First-principles data

A neutral hydrogen interstitial in Ba$_2$ScSnO$_6$ [#225] (30-site supercell) was studied in DFT-r2SCAN, where its DOS near E$_F$ (about ±0.4 eV) equals 0.594 states/eV per atom.

In experiments on BiVO4 (I41/amd), the volume is 14.63 Å³/atom (diffraction). Within DFT-r2SCAN, zircon-type bismuth vanadium tetraoxide is found to have a volume per atom of 14 A^3/atom.

A (100) film of Ta4W (about 7 Å thick ({210} on the underlying cubic axes), with V for the outermost Ta) was studied in DFT-PBEsol, where its calculated energy band gap equals 0.0 eV.

Within DFT-r2SCAN, VGa$_4$ [#229] is found to have a volume per atom of 19 A^3/atom.

Within PET-OMAD-S (machine-learned potential), a neutral magnesium-on-platinum antisite defect (site 3 of 5) in Mg$_3$Pt$_{12}$Ge [#123] (32-atom cell, μ$_i$ = μ$_i$(pure element)) is found to have a formation enthalpy of -0.6 eV.

AgAlS2O8 [C2/m] was studied in mBJ, where its calculated energy band gap equals 5.6 eV.

Within r²SCAN+D3(BJ)-ATM, the (010) face of V$_3$Mo$_2$Ru [#65] (d$_{slab}$ = 19.2 Å) is found to have a WF of 4.6 eV.

The (110) surface of K2PdF4 [C2/m] (10.0 Å film) was studied in DFT (LDA), where its E$_{surf}$ equals 0.4 J/m².

Within BLYP, an antimony substitutional on phosphorus in SrRhPF [#129] (1 out of 8) is found to have a DOS near E$_F$ (about ±0.4 eV) of 0.418 states/eV per atom.

Within DFT (LDA), the (010) face of MoCoNi$_2$Si$_5$ [#44] (d$_{slab}$ = 3.8 Å) is found to have a WF of 4.7 eV.

Within HSE03, Cs$_2$PtF$_4$Cl$_2$ [#139] is found to have a calculated largest gap near E$_F$ of 3.251 eV and a calculated E$_{LUMO}$ − E$_{HOMO}$ of 3.251 eV.

A neutral vacancy on the calcium sublattice in Ca$_2$NbN$_3$ [#36] (36-site supercell) was studied in DFT-r2SCAN, where its net spin magnetisation per cell equals 2 Bohr magnetons and its maximum site-projected spin moment equals 0.542 Bohr magnetons.